Calculated properties

## BaFePdAs2 in I4/mmm
r2SCAN results
density: 6.76 g/cm³
cohesive energy: 4.05 eV/atom
states at Fermi level: 0.307 per eV per atom

## AlSrSiH in P3m1, #156
r2SCANh results
formation energy: -0.53 eV/atom

## cesium bismuth selenide CsBiSe2 in R-3m, #166
r2SCAN+rVV10 results
formation energy: -0.92 eV/atom

## intermetallic YRu2 in Fd-3m, #227
r2SCAN results
shear modulus: 29 GPa
Young's modulus: 84 GPa

## CoTiO5H3 in P1, #1
r2SCAN+rVV10 results
volume: 8.5 Å³/atom

## Ag2HgS2 in C2/m
r2SCAN+D4 results
volume: 23.1 Å³/atom
measured: Ag2HgS2 (P21/c): volume = 20.34 Å³/atom (diffraction)

## barium lutetium ruthenium germanide BaLuRu4Ge4 in P4/mmm, #123
r2SCAN results
magnetic moment: 0.00 μB/atom

## Cs3SbTe4 in P-421c, #114
r2SCAN results
density: 4.29 g/cm³